Computed values

Crystal  Space group  Case  Theory  Result  measured
FeHfF6  Fm-3m  -  DFT-PBEsol  volume 16.5 Å³/atom  -
IrCo  P4/mmm, #123  -  DFT-PBEsol  calculated band gap 0.00 eV  -
VNbCrO6  Cmmm, #65  -  r²SCAN+U  calculated band gap 0.56 eV  -
NiYCaSi2  Cmcm, #63  -  DFT-r2SCAN  magnetic moment 0.00 μB/atom  -
SnTiCuS4  Imma, #74  -  DFT-HSE06  calculated least direct gap 0.60 eV  -
ZnBe3ReN5  Cc  -  DD-r²SCANH with spin-orbit coupling  excess of the least direct gap over the band gap by DD-r2SCANH 0.05 eV  -
GdCa2SiBr3  P4/mmm, #123  -  DFT-r2SCAN  density 4.06 g/cm³; cohesive energy 4.03 eV/atom; states at Fermi level 0.032 per eV per atom  -
Ca3Pt3CuAs4  Pmmm  -  DFT-r2SCAN  density 8.21 g/cm³; energy above competing phases 53 meV/atom; cohesive energy 4.46 eV/atom; states at Fermi level 0.23 per eV per atom  -
AlNaS2  R-3m, #166  -  DFT-PBEsol  mean linear thermal expansion at 300 K in the full quasi-harmonic approximation by PBEsol 17.8 10⁻⁶/K; share of the other modes' expansion at 300 K that stiffening modes cancel, by PBEsol 0.0 %  -
CdI2-type titanium dichloride  P-3m1, #164  start: r²SCAN  G0W0@r²SCAN  band gap by G0W0 from r2SCAN 1.98 eV; least direct gap within one spin by G0W0 from r2SCAN 2.16 eV; splitting of the conduction edge between the spins by G0W0 from r2SCAN 0.00 eV; splitting of the valence edge between the spins by G0W0 from r2SCAN 0.00 eV  -
Pt2MgCa  Fm-3m, #225  -  DFT-r2SCAN  density 10.38 g/cm³; cohesive energy 4.58 eV/atom; states at Fermi level 0.345 per eV per atom  -
hexagonal epsilon-niobium nitride  -  -  DFT-r2SCAN  density 8.17 g/cm³; energy above competing phases 246 meV/atom; cohesive energy 6.70 eV/atom; states at Fermi level 0.65 per eV per atom  NbN (hexagonal): density = 8.4 g/cm³; NbN (phase not stated): cohesive energy = 347 kcal/mol
TiZnNa2O4  C2, #5  -  DD-r²SCANH with spin-orbit coupling  calculated band gap 6.80 eV  -
AlIr2Mn2  R-3m, #166  -  DFT-r2SCAN  magnetic moment 0.02 μB/atom  -
PtCu2Te2I2  P-3m1, #164  -  r²SCAN+rVV10  formation energy -0.27 eV/atom  -
tetragonal strontium titanate  -  -  DFT-r2SCAN  electronic permittivity by r2SCAN 5.65  SrTiO3 (Pm-3m): electronic permittivity = 6.1 (refractive index squared)
UHgF6  P4_2/m, #84  -  r²SCAN+U  density 7.93 g/cm³  -
Pt2LiO3  R-3m, #166  -  DFT-r2SCAN  formation energy -0.80 eV/atom  -
Ti2Ge3O10  Cm, #8  -  DFT-PBEsol  formation energy -2.27 eV/atom  -
PbPt8Re  P4/m, #83  -  DFT-PBE  shear modulus 44 GPa; Young's modulus 124 GPa  -
AuPS4  P-1  -  r²SCAN+rVV10  volume 25.5 Å³/atom  volume = 26.50 Å³/atom (diffraction)
elpasolite CoNaRb2F6  -  -  r²SCAN+U  formation energy -2.78 eV/atom  -
W2KO6  P4/mmm, #123  -  DFT-r2SCAN  formation energy -2.34 eV/atom  -
HgAgNaO2  Cc, #9  gap: HSE06, wavelength: 589, thickness: 500  r²SCAN+rVV10 with independent particles and HSE06's gap  electronic permittivity by independent particles 5.82  -